Simulation summary

[PBE0-1/3] B-Ta2O5: computed direct gap E_g,dir = 6.412 eV [lab value: Ta2O5 (Amm2): band gap = 4.0 eV (powder, diffuse reflectance)]
[vdW-DF3-opt2] WMoSe3Te in P3m1: computed direct gap E_g,dir = 0.742 eV
[HSEsol] barium lanthanum tantalum oxide Ba2LaTaO6 in R-3: computed direct gap E_g,dir = 5.147 eV
[MS2] RbKSb2S4 in C2: computed direct gap E_g,dir = 1.983 eV